Simulation summary

* double perovskite Ba2ScNbO6: HSEsol computed minimum direct energy gap 4.210 eV
* CaZnO2 (calcium zinc oxide) in P-6m2: HSE03 computed minimum direct energy gap 2.427 eV
* GaAl2BSb4 in Pmm2: GW (G0W0@PBE) computed minimum direct energy gap 0.563 eV
* CaCN2 (calcium carbodiimide) in R-3m, +2.4% uniaxial strain along [11-20]: GGA-PBEsol computed minimum direct energy gap 4.203 eV
* TlBiSe2 (thallium bismuth diselenide) in R-3m: RPBE (remark: doubtful: the gap is so narrow that the bands may be crossed or inverted) computed minimum direct energy gap 0.028 eV
* ordered Si0.5Ge0.5 in P3m1, +1% biaxial strain in the (10-10) plane: PBEsol0 computed minimum direct energy gap 2.018 eV
* B12GeC2 in Cm: HSE06@PBE computed minimum direct energy gap 3.306 eV
* ordered Ga0.5Al0.5Sb in P3m1, +1.5% uniaxial strain along [1-100], other dimensions held: HSE06@PBE computed minimum direct energy gap 0.672 eV
* RbYS2 (rubidium yttrium sulfide) in R-3m, +2% biaxial strain in the (11-20) plane, other dimensions held: GW (G0W0@PBE) computed minimum direct energy gap 4.365 eV
* RbOH (rubidium hydroxide) in P21/m: GW (G0W0@PBE) computed minimum direct energy gap 5.876 eV
* cubic strontium titanium trioxide, +1% biaxial strain in the (001) plane: HSE computed minimum direct energy gap 3.578 eV [expt.: unstrained SrTiO3 (cubic perovskite, Pm-3m): smallest direct gap 3.75 eV (Γ-Γ)]
* GaAlPAs in R3m, +1% biaxial strain in the (11-20) plane: LDA (VWN) computed minimum direct energy gap 0.994 eV
* columbite-type tin(IV) oxide, -2% biaxial strain in the (010) plane: LDA computed minimum direct energy gap 1.191 eV [expt.: SnO2 (Pbcn): band gap 3.74 eV (film, optical transmission)]
* InGa2BN4 in P3m1: GGA-PBE computed minimum direct energy gap 1.074 eV
* wurtzite zinc monoxide in P63mc, -3% biaxial strain in the (11-20) plane: HSE06@PBE computed minimum direct energy gap 2.470 eV [expt.: unstrained ZnO (P63mc): band gap 3.2 eV (300 K)]
* BiSb3SeTe5 in R3m, -3% uniaxial strain along [1-100]: RPBE+D3 (remark: doubtful: the gap is so narrow that the bands may be crossed or inverted) computed minimum direct energy gap 0.123 eV
* Ga3Al3P4As2 in Pmm2, +2% uniaxial strain along [010]: GW (G0W0@PBE) computed minimum direct energy gap 1.933 eV
* high quartz (silicon(IV) oxide), -0.8% biaxial strain in the (0001) plane: GGA-PBE computed minimum direct energy gap 5.876 eV [expt.: unstrained SiO2 (P42/mnm): optical gap 8.75 eV (single crystal, 290 K, optical absorption threshold)]
* ordered Mg0.75Cd0.25S in P-43m: GW (G0W0@PBEsol) computed minimum direct energy gap 4.055 eV
* WMoTe4 in P-3m1, +1.5% biaxial strain in the (0001) plane: GLLB-SC computed minimum direct energy gap 1.062 eV
* Ga5AlP6 (gallium aluminum phosphide) in P3m1: AM05 computed minimum direct energy gap 1.419 eV
* ZrSn3Se8 (zirconium tin selenide) in P-3m1, +0.75% biaxial strain in the (0001) plane: LDA computed minimum direct energy gap 0.512 eV
* GaSbN2 in P3m1, at 0.5 GPa: B3LYP computed minimum direct energy gap 1.546 eV
* theta-aluminum(III) oxide in C2/m, +4.5% uniaxial strain along [010], other dimensions held: PBE0@PBE computed minimum direct energy gap 6.713 eV [expt.: unstrained Al2O3 (α, R-3c): band gap 8.8 eV (direct)]
* Ti3SiGe4 in P3m1, on the lattice of Sn3SiGe4: MS2 computed minimum direct energy gap 0.299 eV
* Mg2Pb3Se5 (magnesium lead selenide) in I4/mmm: HSE03 computed minimum direct energy gap 1.026 eV
* YScSi2O7 in C2, +1% biaxial strain in the (010) plane: PBE0 computed minimum direct energy gap 7.563 eV
* Ce3ZrO8 in C2/c, +2.4% biaxial strain in the (010) plane: GGA-PBEsol computed minimum direct energy gap 1.880 eV
* ordered Ba0.5Sr0.5TiO3 in Fm-3m, +0.75% uniaxial strain along [111]: GGA-PBEsol computed minimum direct energy gap 1.792 eV [expt.: Ba0.5Sr0.5TiO3 (alloy, Pm-3m): smallest direct gap 3.96 eV (film, optical transmittance)]
* ScGaAlN3 (scandium gallium aluminum nitride) in P3m1: GW (G0W0@PBE) computed minimum direct energy gap 3.250 eV
* SnSi2Ge3 in Imm2, +2.4% biaxial strain in the (001) plane, other dimensions held: HSE computed minimum direct energy gap 1.032 eV
* NaPF6 (sodium hexafluorophosphate) in Fm-3m: GW (G0W0@PBE) computed minimum direct energy gap 12.36 eV